Calculated properties

Compound  Space group  Case  observed  Method  Remark  Atomic volume [Å³ per atom]
Ti2PtAl3  P63/mmc  -  -  PET-OMat-S (machine-learned potential)  -  15.8
Ge2H6O2Te  Cmcm, orthorhombic  -  -  r²SCAN+D3(BJ)  -  14.1
AsS (arsenic(II) sulfide)  C2/c, monoclinic  under 3 GPa pressure  AsS (C2/c) at ambient pressure: volume = 25.21 Å³/atom (diffraction)  MACE-MPA-0+D3(BJ) (machine-learned potential)  -  21.8
InGa4P2N2Sb  Cm, monoclinic  under 5 GPa pressure  -  PBEsol  -  17.5
Zr4SnC2Se  P-6m2, hexagonal  -0.75% biaxial strain parallel to (0001)  -  HSE06  -  16.9
Pt7Ni  Fm-3m, cubic  ferromagnetic (001) sheets with alternating magnetization  -  PBEsol  -  14.6
C4H12P10S8  P-1, triclinic  under 2 GPa pressure  -  HSE06+D3  -  14.8
LaPdCuZn  R3m, rhombohedral  -1% biaxial strain parallel to (0001)  -  PET-OMat-S (machine-learned potential)  -  20.2
Hf2Rh3  I4/mmm, tetragonal  -  -  PBEsol  -  16.2
Sc2In2P3F3  C2  +1.5% uniaxial strain along [010]  -  PET-MAD-S 1.6 (machine-learned potential)  -  20.5
PtN2  Pa-3  +1.6% biaxial strain in the (001) plane  -  PET-MAD-S 1.6 (machine-learned potential)  -  9.6
CsCl-type TiRu  -  uniaxial strain ∥ [111]: -0.5%  unstrained TiRu (Pm-3m): volume = 14.42 Å³/atom (diffraction)  TPSS  -  14.3
GdAu4In6  Fddd, orthorhombic  -  -  PBE+U  -  24.0
K2Ba2SbBi  P4mm  -  -  HSE06  -  50.9
Sr6LiMgIn4  C2/m, monoclinic  uniaxial strain ∥ [100]: -1.5%  -  r2SCAN  -  34.1
PdCoIn4  P4/mmm, tetragonal  -  -  PBEsol  -  20.2
Y3ZrO  Pm-3m, cubic  -  -  AM05  -  21.8
Cd3PtGa3Ge2  P-62m, hexagonal  under 9 GPa pressure  -  PBEsol  -  17.1
Cr4IrCoSi2  P-4m2, tetragonal  -  -  SevenNet-l3i5 (machine-learned potential)  -  11.9
Ba2IrPtSe6  Fm-3m, cubic  under 4 GPa pressure  -  r2SCAN  -  24.5
Na2AlF6  P-3m1  at 15 GPa  -  LDA  -  8.9
VFe2Pt2  C2/m, monoclinic  uniaxial strain ∥ [010]: -2%  -  PBEsol  doubtful  13.1
K5HBr4  R-3m, rhombohedral  -  -  HSE06  -  34.4
TiZr15  Pm-3m, cubic  -  -  HSE06  -  22.7
Ag2TeCl6  R-3, rhombohedral  +1% biaxial strain parallel to (11-20)  -  PET-OMAD-S+D3(BJ) (machine-learned potential)  -  23.6
RhCu5  Cmmm  -  -  r²SCAN+SOC  -  11.9
SrBi2O4  C2/m  -  -  PET-OMAD-S+D3(BJ) (machine-learned potential)  -  16.5
BeHgSn2As4  I-4, tetragonal  -  -  PET-MAD-S 1.6 (machine-learned potential)  -  25.2
Ga4NAs3  Cm, monoclinic  under 10 GPa pressure  -  r2SCAN  -  17.8
CsSrCaO6Br  R3, rhombohedral  -  -  PBEsol  -  16.1
Ni3Au2Ga2  R-3m, rhombohedral  -  -  PBEsol  -  13.7
CsGaSe2  C2/c, monoclinic  -  -  SOGGA  -  32.7